Formula; Space group; System; Method; Remark; Result; measured
Ca3SrNb2O9; P-3m1; -; SevenNet-0+D3(BJ) (machine-learned potential); -; enthalpy of formation -2.82 eV atom⁻¹; -
Ga₃Cu₂; P3̄m1; uniaxially strained by +1.5% along [0001]; HSE06; -; "density of states within about 0.2 eV of the Fermi energy 0.323 states/eV per atom; strain energy 1.250 meV/atom; uniaxial stress (tension positive) 1.915 GPa"; -
Pt₂B; P6₃/mmc; -; LDA; -; density of states within about 0.2 eV of the Fermi energy 0.573 states/eV per atom; -
KRbLaYTe4; P2/m; -; r2SCAN+D3(BJ)-ATM; -; atomic volume 38.0 A^3/atom; -
ZnSn₂Pb₃Te₆; C2/m; -; r2SCAN; -; atomic volume 32.3 A^3/atom; -
SnBe₂SiAs₄; I4̄; -; HSE06; -; enthalpy of formation -0.27 eV atom⁻¹; -
Au₇RhTi₄; C2/m; -; r2SCAN; -; atomic volume 16.7 A^3/atom; -
magnesium sesquicarbide; Pnnm; -1.2% isotropic strain within the (001) plane; r2SCAN; -; "strain energy 2.320 meV/atom; average in-plane normal stress (+ tensile, − compressive) -2.478 GPa"; -
InAlNa₂H₈; Amm2; -; PBEsol; -; electron band mass 0.65 m₀; -
chalcopyrite zinc germanium arsenide; I4̄2d; -; HISS; -; atomic volume 22.3 A^3/atom; volume = 22.40 Å³/atom (diffraction)
In6P3AsSb2; P3m1; -1% uniaxial strain along [1-100]; HSE06; -; computed E_gap 0.00 eV; -
AlZn₂Sr₂; Immm; -; MS-B86bl; -; atomic volume 27.0 A^3/atom; -
Ta6NiPt3; Amm2; +0.75% biaxial strain in the (100) plane; HSE06; -; "density of states within about 0.2 eV of the Fermi energy 0.606 states/eV per atom; strain energy 2.380 meV/atom; average in-plane normal stress (+ tensile, − compressive) 3.100 GPa"; -
ZnMgS₂; I4̄2d; -; HISS; -; computed direct band gap 4.511 eV; -
W₂TiO₈; P3̄m1; -; HSE06+D3; -; computed E_gap 3.96 eV; -
V₃N; P6₃22; -; HSE06; without LO-TO splitting; maximum zone-center phonon frequency (no LO-TO splitting) 702 1/cm; -